DFT results

crystal  space group  case  expt.  method  result
W4MoGe3  #140  -  -  r2SCAN meta-GGA  electronic DOS in a window of about ±0.4 eV centered on the Fermi energy 0.563 states/eV per atom; G_VRH 103.3 GPa; polycrystalline Young's modulus (Hill) 272.8 GPa; elastic modulus C11 410.6 GPa; elastic modulus C12 207.3 GPa; elastic modulus C13 166.8 GPa
RhNi6AgAl8  Cmmm  -  -  optB88-vdW  electronic DOS in a window of about ±0.4 eV centered on the Fermi energy 0.395 states/eV per atom
C18H8N4Te2  C2/m  -1% biaxial strain in the (001) plane  -  r2SCAN+D3(BJ)  electronic DOS in a window of about ±0.4 eV centered on the Fermi energy 0.131 states/eV per atom; strain energy 0.282 meV/atom; mean in-plane normal stress in the tension-positive convention -0.436 GPa
TaMoSi2C4  #156  ordering with P3m1 symmetry, 10% of pairs unlike  -  OFR2  electronic DOS in a window of about ±0.4 eV centered on the Fermi energy 0.373 states/eV per atom
Mo3GaC2  P63/mmc  on the lattice of Cr3GaC2  -  DFT (PBEsol)  electronic DOS in a window of about ±0.4 eV centered on the Fermi energy 0.575 states/eV per atom; G_VRH 190.2 GPa; polycrystalline Young's modulus (Hill) 510.5 GPa; elastic modulus C11 717.9 GPa; elastic modulus C12 402.6 GPa; elastic modulus C13 478.4 GPa
La4Zn4Al3In  #6  uniaxial [100] strain of -2.25%  -  HISS  electronic DOS in a window of about ±0.4 eV centered on the Fermi energy 0.410 states/eV per atom; strain energy 3.720 meV/atom; longitudinal stress in uniaxial tension (+) or compression (−) -2.261 GPa
USb2  #129  -  ordered moment 1.9 μB (single crystal, for U, elastic neutron scattering)  rMS-RPBEl  electronic DOS in a window of about ±0.4 eV centered on the Fermi energy 2.093 states/eV per atom; maximum local spin moment 1.906 μB
Ti4CoCu8Al3  #123  pressurized to 8 GPa  -  HLE17  electronic DOS in a window of about ±0.4 eV centered on the Fermi energy 0.569 states/eV per atom; near-EF spin polarization 0.30 %; maximum local spin moment 1.617 μB
Ir3Cd7  #229  -  -  DFT (PBEsol)  electronic DOS in a window of about ±0.4 eV centered on the Fermi energy 0.501 states/eV per atom
Co2P  #225  -  -  r2SCAN meta-GGA  electronic DOS in a window of about ±0.4 eV centered on the Fermi energy 0.590 states/eV per atom; G_VRH 125.9 GPa; polycrystalline Young's modulus (Hill) 322.2 GPa; Γ-point frequency of the computational cell's topmost phonon branch 450.4 cm-1; Poisson's ratio (Voigt–Reuss–Hill average) 0.280; vL (polycrystal) 7.443 km/s
Ta4V6GeSi  #164  (0001) biaxial strain, ε∥ = +2%, ε⊥ = 0  -  r2SCAN meta-GGA  electronic DOS in a window of about ±0.4 eV centered on the Fermi energy 1.082 states/eV per atom; strain energy 14.60 meV/atom; mean in-plane normal stress in the tension-positive convention 7.371 GPa
Ir2Ga5  C2/c  -  -  OFR2  electronic DOS in a window of about ±0.4 eV centered on the Fermi energy 0.184 states/eV per atom
PdNi6Si4  P3m1  on the lattice of PdNi6Ge4  -  r2SCAN-L  electronic DOS in a window of about ±0.4 eV centered on the Fermi energy 0.565 states/eV per atom
MnIr3O8  #166  -  -  MS-B86bl  electronic DOS in a window of about ±0.4 eV centered on the Fermi energy 0.648 states/eV per atom; near-EF spin polarization 4.49 %; maximum local spin moment 3.022 μB
NbW3S5Te3  #156  under biaxial strain of -1.5% in the (0001) plane  -  r2SCAN+D3(BJ)  electronic DOS in a window of about ±0.4 eV centered on the Fermi energy 0.304 states/eV per atom; strain energy 6.749 meV/atom; mean in-plane normal stress in the tension-positive convention -3.298 GPa
ordered Hf0.75Zr0.25Fe  #139  ordering with I4/mmm symmetry, 50% of pairs unlike  -  DFT (PBEsol)  electronic DOS in a window of about ±0.4 eV centered on the Fermi energy 0.616 states/eV per atom; energy relative to the P4/mmm ordering 0.664 meV/atom